DFT results

Crystal	Space group	Case	Method	Remark	Result	experiment
SrGeF6 (strontium hexafluorogermanate)	R-3	(01-12) slab, F-terminated, with 2 F beneath	DFT-r2SCAN	-	change in distance of the outermost F atoms from the slab midplane on relaxation -0.21 Å	-
aluminum silicide Al8Si	I4/mmm	(110) slab, terminated by 3 Al, with Al2Si beneath	DFT-r2SCAN	-	E_vac − EF 4.34 eV	-
hexagonal gallium mononitride	-	Zn_Ga–Mg_Ga	DFT-HSE06	shallow levels aren't counted	highest stable charge state 0 e; lowest charge at which the defect is stable -2 e	-
strontium thorium bromide SrThBr6	Pmma	Va_Br center, site 2f at 0.25 0.5 0.05	r²SCAN+rVV10 with HSE06 band edges	further charges may be stable	number of unpaired electrons in the +1 charge state 0.00; number of unpaired electrons in the 0 charge state 1	-
calcium indium oxide Ca6In2O	Fm-3m	(111) slab, Ca3In-terminated, with O beneath	DFT-r2SCAN	-	change in distance of the outermost Ca atoms from the slab midplane on relaxation -0.02 Å; change in distance of the outermost In atoms from the slab midplane on relaxation -0.14 Å	-
Ga2Mg2SeS4	P-3m1	F_Se center	DFT-HSE06	-	(+/0) level relative to the valence band maximum 1.31 eV; (+/0) level's depth below the conduction band minimum 0.03 eV	-
ZrSe3 (zirconium triselenide)	P21/m	-	r²SCAN+rVV10	-	average volume per atom 24.1 Å^3/atom	volume = 23.89 Å³/atom (diffraction)
CoHfF6	R-3m	(01-12) surface, ending in half a plane of F over CoHfF4	r²SCAN+U	-	change in distance of the outermost F atoms from the slab midplane on relaxation 0.02 Å	-
Sr3CaIr2O9	P21/c	(101) surface, ending in half a plane of O over Sr2O0.5 (out of Sr3O) and O and, on the other side, ending in SrO0.5 (out of Sr3O) over half a plane of O and 3 O	DFT-r2SCAN	-	average surface formation energy 1.18 J/m^2; tensile surface stress averaged over both faces and all in-plane directions 0.6 N/m	-
1T-stannic selenide	P-3m1	Ni_Sn center	r²SCAN+rVV10 with HSE06 band edges	-	(2+/+) level relative to the valence band maximum 0.16 eV; (2+/+) level's depth below the conduction band minimum 1.14 eV; (+/0) level relative to the valence band maximum 0.21 eV; (+/0) level's depth below the conduction band minimum 1.09 eV; (0/-) level relative to the valence band maximum 1.16 eV; (0/-) level's depth below the conduction band minimum 0.14 eV	-
Mg2SiO4	Cmc21	Li on Mg's site, site 4a at 0 0.36 0.17	DFT-HSE06	further charges may be stable	(0/-) level relative to the valence band maximum 0.64 eV; (0/-) level's depth below the conduction band minimum 6.11 eV	-
C-type yttrium sesquioxide	-	Ca_Y–Ca_Y	DFT-r2SCAN	-	(0/2-) level relative to the valence band maximum 0.34 eV	-
InAgTeSe(101) slab	I212121	Ag-terminated, with Se beneath, from the bulk band edges	DFT-HSE06	-	E_vac − E_VBM 5.68 eV	-
Mg2Cd3Se5	I-4m2	(001) surface, ending in half a plane of Cd over Se, Mg, Se, Cd, Se and Mg, from the bulk band edges	DFT-HSE06	-	E_vac − E_VBM 6.24 eV	-
zinc gallium aluminum oxide ZnGaAlO4	Imma	(100) slab, terminated by a half-occupied layer of O, with a half-occupied layer of Al, a half-occupied layer of O and ZnGaO2 beneath, from the bulk band edges	DFT-r2SCAN	-	conduction band minimum below the vacuum level 3.80 eV	-
CrSe2	P-3m1	-	r²SCAN+rVV10	-	monolayer thickness between outermost atomic centers 3.01 Å; interlayer spacing in the crystal 5.67 Å; closest atomic contact between neighboring layers 3.46 Å	-
Ti2GeSi3	C2221	dilute P solute	DFT-r2SCAN	it replaces Ge	solution energy referenced to the solute chemical potential at saturation 0.35 eV; ΔV -4.1 Å³ per solute atom	-
2H-aluminium nitride	-	Zr_Al–Si_Al	DFT-HSE06	-	E_bind (Fermi energy at the valence band edge, energy released on pairing) -0.48 eV; E_bind (Fermi energy at mid-gap, energy released on pairing) -0.48 eV; E_bind (neutral pair from neutral constituents, energy released on pairing) 1.09 eV	-
Sc3IrO	Cmcm	(130) surface, ending in Ir over Sc	DFT-r2SCAN	-	E_vac − EF 3.59 eV	-
bixbyite dysprosium sesquioxide	-	Va_O center	DFT-HSE06	-	emission FWHM at room temperature for hole capture in charge state +1 0.60 eV	-
WP3O9(10-1) slab	Cc	O-terminated, with O, O and W beneath, from the bulk band edges	r²SCAN+U	-	conduction band minimum below the vacuum level 4.28 eV	-
cadmium zinc selenide CdZnSe2	Cm	F_Se center, site 2a at 0.44 0 0.79	r²SCAN+rVV10 with HSE06 band edges	-	emission FWHM at room temperature for hole capture in charge state -1 0.43 eV	-
(LuxGd1−x)2O3 (x = 0.75)	Ia-3	disordered solid solution	DFT-r2SCAN	-	average nearest-neighbor distance d(Lu–O) 2.24 Å; average nearest-neighbor distance d(Gd–O) 2.31 Å	-
spinel Cr2CuSe4	-	-	DFT-r2SCAN	-	minimum copper–selenium bond distance d_min 2.37 Å; minimum chromium–selenium bond distance d_min 2.52 Å	-